First-principles data

| Formula | Symmetry | System | observed | Method | Calculated lowest direct bandgap [eV] |
|---|---|---|---|---|---|
| ScInN2 | R-3m | - | - | GW (G₀W₀@PBE) | 3.028 |
| rhombohedral BaTiO₃ | R3m, No. 160 | -1% equibiaxial strain in (0001) | unstrained BaTiO3 (P4mm): smallest direct gap = 3.05 eV (298 K, optical absorption) | HSE06 | 4.378 |
| β-CsCl | - | pressure: 6 GPa | CsCl (Pm-3m) at ambient pressure: band gap = 8.3 eV | GW (G₀W₀@LDA) | 7.309 |
| zinc-blende BP | F-43m | - | BP (F-43m): smallest direct gap = 4.25 eV (film, photo- and electroreflectance) | GW (G₀W₀@PBE) | 4.258 |